| Crystal | Space group | Case | expt. | Method | Remark | Result |
|---|---|---|---|---|---|---|
| ZrRuSn | P-62m | - | - | HSE12 | doubtful | calculated VBM–CBM gap 0.34 eV |
| TiO | P6̄m2 | - | TiO (Fm-3m): volume 9.89 Å³/atom (diffraction) | revTPSS | - | volume 9.7 A^3/atom |
| La3Y3Bi3TeSe2 | Cm | - | - | rVV10 | - | electronic density of states near the Fermi level (within about 0.4 eV) 0.492 states/eV per atom |
| LaAuSe₂ | Pnnm | -4.5% biaxial strain parallel to (010) | - | GGA-PBEsol | - | calculated minimum direct band gap 1.172 eV |
| MgBe₂SeS₂ | Cc | under uniaxial strain of +1.2% in the [001] direction | - | PBEsol+D3(BJ) | - | calculated minimum direct band gap 3.095 eV |
| LuAg₂In | I4/mmm | - | - | HISS | - | calculated VBM–CBM gap 0.00 eV |
| SrPbS2 | R-3m | - | - | DSH | - | calculated VBM–CBM gap 2.71 eV |
| Mg₂Zn₃Se₄Te | R3m | -3.6% strain along [11̄00], no Poisson relaxation | - | HSE | - | mean nearest-neighbour distance 2.491 Å; smallest first-neighbour distance of selenium 2.448 Å; maximum distance from Se to its first-shell neighbors 2.554 Å |
| BaSr2O3 | Cmcm | - | - | r2SCAN+D3(BJ) | - | CBM effective mass 0.74 m₀ |
| Y₂Sc₂AlN₅ | R3m | under uniaxial strain of -2% in the [11̄00] direction | - | GW (G0W0 from r2SCAN) | - | calculated VBM–CBM gap 0.82 eV |
| Mg₂CdZnO₄ | R3m | - | - | r2SCAN+D4 | - | volume 10.2 A^3/atom |
| InN | F-43m | +2.4% uniaxial strain along [111] | unstrained InN (P63mc): volume 15.39 Å³/atom (diffraction) | GGA-PBEsol | - | volume 15.7 A^3/atom |
| Au2HgSnTeSe3 | Cm | - | - | PET-OMat-S (machine-learned potential) | - | formation energy per atom -0.14 eV atom⁻¹ |
| SrLaPd₆Au₄ | Immm | - | - | MACE-MPA-0 (machine-learned potential) | - | frequency of the lowest Γ-point optical mode (negative values denote imaginary frequencies) -29.86 1/cm |
| SrAu₂O₂ | I4₁/amd | - | - | SevenNet-l3i5 (machine-learned potential) | - | volume 17.9 A^3/atom |
| CsCdBiCl₆ | P312 | - | - | GGA-PBEsol | - | frequency of the lowest Γ-point optical mode (negative values denote imaginary frequencies) 30.29 1/cm; one-third of the trace of the high-frequency dielectric tensor 3.023; n_∞ (orientational average) 1.739; birefringence (n_e − n_o) -0.161 |
| Ti4Fe | I4/m | at 12 GPa | - | EAM (force field) | without LO-TO splitting | highest phonon wavenumber at q = 0 (without LO–TO splitting) 355 1/cm |
| BaCaMg | Imma | - | - | AM05 | - | electronic density of states near the Fermi level (within about 0.2 eV) 1.225 states/eV per atom |
| Mg₂SeTe | P3m1 | pressurized to 3 GPa | - | HSE | - | calculated minimum direct band gap 2.796 eV |
| MgHg₄STe₄ | I4̄m2 | +1.5% biaxial strain parallel to (001) | - | MACE-MPA-0 (machine-learned potential) | - | volume 34.8 A^3/atom |
| NaLiAl₂Se₄ | I4̄ | - | - | GGA-PBEsol | - | orientationally averaged effective hole mass (harmonic average) 0.615 m₀; G_H 11.70 GPa; isotropic Young's modulus in the Voigt–Reuss–Hill (VRH) scheme 31.49 GPa; c11 60.37 GPa; c12 24.81 GPa |
| BeCuAgGeS4 | I-4 | - | - | DFT-LDA | - | CBM effective mass 0.15 m₀ |
| LaNi2Ga | P63/mmc | - | - | r2SCAN-L | - | formation energy per atom -0.53 eV atom⁻¹ |
| CdHgTe₂ | I4̄2d | - | - | DFT-LDA | - | calculated VBM–CBM gap 0.00 eV |